{"compound": "Cs6O2Te", "space_group": "P31m", "method": "r²SCAN+rVV10", "E_form [eV atom⁻¹]": -1.2}
{"compound": "PbCl2-type CaCl2", "experiment": "CaCl2 (hydrophilite, Pnnm): formation enthalpy = -795.8 kJ/mol, or -2.749 eV/atom (298.15 K)", "method": "r²SCAN+rVV10", "E_form [eV atom⁻¹]": -2.8}
{"compound": "calcium ruthenium nitride CaRuN", "space_group": "P4_2/mmc, No. 131", "method": "r2SCAN", "E_form [eV atom⁻¹]": -0.5}
{"compound": "Cs2Pd intermetallic", "space_group": "P6_3/mmc, No. 194", "method": "r2SCAN", "E_form [eV atom⁻¹]": 0.1}
{"compound": "HCl", "space_group": "P6_3/m, No. 176", "method": "r²SCAN+rVV10", "E_form [eV atom⁻¹]": -0.6}
{"compound": "molybdenum cobalt boride Mo3CoB3", "space_group": "Cmcm, No. 63", "method": "r2SCAN", "E_form [eV atom⁻¹]": -0.5}
{"compound": "YBeI", "space_group": "P-3m1", "method": "r²SCAN+rVV10", "E_form [eV atom⁻¹]": -0.8}
{"compound": "NbI4Br", "space_group": "Pmmn, No. 59", "method": "r²SCAN+rVV10", "E_form [eV atom⁻¹]": -0.5}
{"compound": "GeNH3Br2", "space_group": "Cm, No. 8", "method": "r²SCAN+D4", "E_form [eV atom⁻¹]": -0.5}
{"compound": "LiCuAs", "space_group": "P4/nmm", "method": "r2SCAN", "E_form [eV atom⁻¹]": -0.4}
{"compound": "barium antimonide Ba2Sb3", "space_group": "Immm, No. 71", "method": "r²SCAN+rVV10", "E_form [eV atom⁻¹]": -1.0}
{"compound": "cesium bismuth fluoride Cs3BiF6", "space_group": "Fm-3m, No. 225", "method": "r²SCAN+rVV10", "E_form [eV atom⁻¹]": -2.8}
{"compound": "elpasolite ScLiK2F6", "method": "r2SCAN", "E_form [eV atom⁻¹]": -3.6}
{"compound": "Pt4SeS3", "space_group": "I-42m, No. 121", "method": "r2SCAN", "E_form [eV atom⁻¹]": -0.5}
{"compound": "barium copper phosphide BaCu6P2", "space_group": "I4/mmm, No. 139", "method": "r²SCAN+rVV10", "E_form [eV atom⁻¹]": -0.4}
{"compound": "Sr4As2O", "space_group": "I4/mmm, No. 139", "method": "PBEsol", "E_form [eV atom⁻¹]": -1.6}
{"compound": "rhenium gallium silicide ReGaSi", "space_group": "P4/nmm, No. 129", "method": "r2SCAN", "E_form [eV atom⁻¹]": -0.2}
{"compound": "potassium tin fluoride KSnF3", "space_group": "Pnma, No. 62", "method": "r2SCAN", "E_form [eV atom⁻¹]": -2.7}
{"compound": "PtB8O6", "space_group": "P-3", "method": "r2SCAN", "E_form [eV atom⁻¹]": -1.4}
{"compound": "IrBaGe2Sb", "space_group": "I4mm, No. 107", "method": "r2SCAN", "E_form [eV atom⁻¹]": -0.6}
{"compound": "strontium cadmium oxide Sr2Cd3O5", "space_group": "R3m, No. 160", "method": "HSE06", "E_form [eV atom⁻¹]": -1.7}
{"compound": "Zr2Cu", "space_group": "I4/mmm", "experiment": "formation enthalpy = -32.85 kJ/mol (high-temperature calorimetry)", "method": "rev-vdW-DF2", "E_form [eV atom⁻¹]": -0.2}
{"compound": "InI", "space_group": "Cmcm", "experiment": "formation enthalpy = -27.8 kcal/mol, or -0.603 eV/atom (298 K)", "method": "r2SCAN", "E_form [eV atom⁻¹]": -0.5}
{"compound": "BaSbTe2F", "space_group": "Pmn21", "method": "r²SCAN+rVV10", "E_form [eV atom⁻¹]": -1.7}